With DFT (r2SCAN), we obtain for monoclinic La2LiO6Ru [P2_1/c] (+1.5% [010] uniaxial strain) (remark: not the ground state) a largest on-site spin moment of 1.580 μ_B. As measured, unstrained La2LiO6Ru (P21/c) has an ordered moment of 2.2 μB (powder, for Ru, neutron diffraction).

Calculations on Si2GeO6 [C2] with HSE06@PBE yield a calculated band-gap energy of 6.49 eV.

With PET-MAD-S 1.6 (machine-learned potential), we obtain for monoclinic SSb4Se2Te3 [Cm] (ε_biax = +3% in the (010) plane) (remark: doubtful: it relaxed to a cell whose proportions differ from the given one's by over 8%) a cell volume per atom of 32.7 Å^3/atom.

With HSE06@PBE, we obtain for cubic O6Se2Sn [Pa-3] (+0.75% [001] uniaxial strain) (remark: doubtful: the step to a band edge, which was taken from another method's bands, may not hold here) a calculated band-gap energy of 4.67 eV.

Calculations on monoclinic Al8C3Ge3 [C2/m] (in the unit cell of Al8C3Si3) with DFT-PBE yield a DOS near E_F (about ±0.4 eV) of 0.214 states/eV per atom.

Calculations on rhombohedral N3P2Sc5 [R-3m] with DFT (LDA) yield a cell volume per atom of 13.2 Å^3/atom.

With DFT-PBE, we obtain for a two-dimensional crystal of SeSn a mean nearest-neighbour (NN) spacing of 2.715 Å, a thickness excluding van der Waals radii of 2.716 Å, an a-axis lattice constant of 4.308 Å and an average distance from the Sn site to its 5 nearest neighbors of 2.980 Å.

With DFT-PBE, we obtain for rhombohedral Au5Bi [R32] a ρ_calc of 16.46 g cm⁻³, a mean nearest-neighbour (NN) spacing of 2.906 Å, an a-axis lattice constant of 5.480 Å and an average distance from the Bi site to its 12 nearest neighbors of 3.084 Å.

With hybrid DFT (HSE06), we obtain for rhombohedral Ga2O6PbSr [R-3] (P = 3 GPa) a calculated direct band gap of 3.917 eV.

With PBEsol+D3(BJ), we obtain for RbBr [Pm-3m] (+2% biaxial strain in the (001) plane) (remark: without LO-TO splitting) a maximum zone-center phonon frequency (no LO-TO splitting) of 84 1/cm. In the lab, RbBr (Fm-3m) shows a highest zone-centre phonon of 88 cm⁻¹ (film, far-infrared transmission).

Calculations on trigonal Ag3In [P-3m1] (ε_biax = +2.4% in the (0001) plane) with DFT (r2SCAN) yield a perpendicular strain ε_⊥ along the (0001) normal of -1.900 %.

Calculations on a two-dimensional crystal of SbScSeTe2 with DFT-PBE yield a direction-averaged hole mass m_h (harmonic mean) of 0.405 m₀.

With DFT (LDA), we obtain for monoclinic ordered GeS0.25Se0.75 [P2_1] (+1.2% [010] uniaxial strain) a calculated band-gap energy of 0.77 eV. Measurements on GeS0.25Se0.75 (alloy, Pnma) find a band gap of 1.27 eV (nanostructure, diffuse reflectance).

With DFT-PBEsol, we obtain for orthorhombic ordered Hf0.5Zr0.5O2 [Cmmm] a ΔE relative to R-3m of 6.99 meV per atom.

With DFT-PBEsol, we obtain for tetragonal LaPb2Sn [P4/mmm] a DOS near E_F (about ±0.2 eV) of 0.643 states/eV per atom.

With RPBE, we obtain for monoclinic O6Si2Ti [C2] (ε_biax = +1.5% in the (001) plane) a cell volume per atom of 15.4 Å^3/atom.

Calculations on rhombohedral LaLuO6Sc2 [R32] with DFT-PBEsol yield a direction-averaged hole mass m_h (harmonic mean) of 0.811 m₀.

Calculations on orthorhombic Ge2I3S2Sb [Cmcm] with TASK (remark: doubtful) yield a direction-averaged hole mass m_h (harmonic mean) of 2.164 m₀.

Calculations on tetragonal FO2V [P4/mmm] (in the unit cell of NbO2F) with DFT-PBEsol yield a magnetic moment per atom of 0.01 μB per atom.

With rev-vdW-DF2, we obtain for AuBiCl4 [Cmmm] a calculated direct band gap of 0.864 eV.

Calculations on monoclinic Cd2PbSnTe8Zn4 [Pm] (ε_biax = +1.2% in the (010) plane) with DFT (r2SCAN) yield an E_strain of 1.406 meV per atom and a mean in-plane stress (negative in compression) of 0.629 GPa.

With MS2, we obtain for L12 MnPt3 [Pm-3m] a calculated band-gap energy of 0.00 eV.

With DFT-PBEsol, we obtain for rhombohedral AsBBiP [R3m] a DOS at E_F of 0.360 states/eV per atom.

With DFT-PBEsol, we obtain for YAlGa2N4 [R3m] (on the lattice of YScGa2N4) a direction-averaged hole mass m_h (harmonic mean) of 0.497 m₀.